First-principles data

Within rev-vdW-DF2, S₂SeTeW₂ (P3m1) is found to have a cell volume per atom of 20.2 Å³ per atom.

CrWN2 (R3m) (spins parallel) was studied in HSE, where its calculated band-gap energy equals 0.00 eV.

Within revTPSS, Cu₄InZr (F-43m) is found to have a cell volume per atom of 14.3 Å³ per atom.

Within r²SCAN, MoSe₆Zr₃ (R-3) is found to have a density of 6.184 g/cc, a mean NN distance of 2.650 angstrom, an a of 6.503 angstrom, a c of 18.55 angstrom and an average distance from the Mo site to its 6 nearest neighbors of 2.621 angstrom.

AuBi₂CuSr₄ (P4/mmm) was studied in GGA-PBEsol, where its cell volume per atom equals 30.2 Å³ per atom.

Within PBE0, Ge₂N₂O (Cmc2₁) is found to have a calculated direct band gap of 5.333 eV.

Pb₂SrTe₃ (Immm) was studied in PET-OMat-S (machine-learned potential), where its bulk elastic modulus equals 36 GPa.

Within HSEsol, La₂NiSb (Pnma) (uniaxial strain ε = -1% along [001]) is found to have a calculated band-gap energy of 0.00 eV.

Within rev-vdW-DF2, AsPb (C2/m) (uniaxial strain ε = -4.5% along [001]) is found to have an electronic DOS in a window of about ±0.4 eV centered on the Fermi energy of 0.262 states/eV per atom and a uniaxial stress (tension positive) of -2.806 GPa.

niobium pentoxide (C2/m) was studied in HSE06+BSE (remark: doubtful: a label or description may not fit the structure that was computed), where its ground-state direct-exciton binding energy equals 0.660 eV.

Within EAM (force field), Al₈Co (I4/mmm) is found to have a cell volume per atom of 15.9 Å³ per atom.

Within r²SCAN, MnTiW (I4mm) (-1% isotropic strain within the (110) plane) is found to have a cell volume per atom of 13.9 Å³ per atom.

Within LDA (VWN), CrMn₂Pt (Fm-3m) (remark: doubtful) is found to have a net magnetization of 1.25 μB/atom.

Within DFT-LDA, CoCrMn₂ (Fm-3m) (+1.6% isotropic strain within the (110) plane) (remark: doubtful) is found to have a cell volume per atom of 10.9 Å³ per atom.

Hg₂Mg₂SSe₃ (Pm) was studied in SevenNet-0 (machine-learned potential), where its E_form equals -0.71 eV per atom.

Al₂CoO₈S (Cmmm) (+0.8% isotropic strain within the (001) plane) was studied in r²SCAN, where its cell volume per atom equals 8.5 Å³ per atom.

AsMnMo (P4/nmm) was studied in GGA-PBEsol (remark: not the ground state), where its net magnetization equals 0.88 μB/atom.

Within GGA-PBEsol, LuNSc₂Zn (P4/mmm) is found to have an electronic DOS in a window of about ±0.2 eV centered on the Fermi energy of 0.887 states/eV per atom, a Voigt–Reuss–Hill shear modulus of 75.38 GPa, a VRH Young's modulus of 183.3 GPa, an elastic tensor component C11 of 200.3 GPa, an elastic tensor component C12 of 80.74 GPa and an elastic tensor component C13 of 44.31 GPa.

Within r2SCAN+D3(BJ), C₅H₁₀CdN₄O₄S₂ (P2₁2₁2₁) (at 6 gigapascals) is found to have a maximum first-shell C–neighbour separation r_max of 1.322 angstrom and a ΔV/V of -15.93 %.

Ti3Al (P63/mmc) (-1% biaxial strain in the (11-20) plane) was studied in r2SCAN+D3(BJ)-ATM, where its cell volume per atom equals 16.1 Å³ per atom. As measured, unstrained Ti3Al (P63/mmc) has a volume of 16.72 Å³/atom (300 K, diffraction).

Within WC, Y2C electride (R-3m) is found to have an electronic DOS in a window of about ±0.2 eV centered on the Fermi energy of 0.938 states/eV per atom and a mean Fermi speed of 2.155 10⁵ m/s.

Within SevenNet-l3i5 (machine-learned potential), Ag₃Fe₂Ge (P6₃/mmc) is found to have a lowest optical-branch frequency at the BZ center (negative for an imaginary mode) of -73.06 cm⁻¹.

Within AM05, I₄In₃Rb (Cmmm) is found to have a calculated direct band gap of 1.652 eV.

Within PBEsol+DMFT, MoO₄Pt (P-1) is found to have a largest long-lived d-shell local moment in the paramagnetic state of 0.274 μ_B, a maximum instantaneous local moment of a d shell of 1.627 μ_B and a mass enhancement m*/m of 1.262.

GaZn₂Zr (P6₃/mmc) was studied in r2SCAN-L, where its electronic DOS in a window of about ±0.2 eV centered on the Fermi energy equals 0.657 states/eV per atom.

Co₂FeSn (P4/mmm) (under biaxial strain of +1.6% in the (001) plane, other dimensions fixed) was studied in MACE-MPA-0 (machine-learned potential), where its strain energy per atom equals 7.698 meV/atom and its average in-plane stress (tensile positive) equals 5.541 GPa.

Ca₂S₂Se₂Zr (I4/mmm) (at 1 gigapascals) was studied in r²SCAN, where its calculated direct band gap equals 0.446 eV.

Within r²SCAN, Sn2SeTe (Pmn21) (+1.6% uniaxial strain along [100]) is found to have an electron band mass of 0.22 m_0.

Li4Au3Sb (I4/mmm) was studied in GGA-PBEsol, where its cell volume per atom equals 15.6 Å³ per atom.

Cd₃SeTe₄Zn₂ (Cm) (at 1.5 gigapascals) was studied in revM06, where its calculated band-gap energy equals 3.02 eV.

Within GGA-PBEsol, BaLaO₈P₂ (P-3m1) is found to have an electronic DOS in a window of about ±0.4 eV centered on the Fermi energy of 0.783 states/eV per atom.

AlCuNi₂ (Pmmn) (fixed Ni₂CuSn cell) was studied in r²SCAN, where its mean NN distance equals 2.576 angstrom and its average distance from the Al site to its 12 nearest neighbors equals 2.647 angstrom.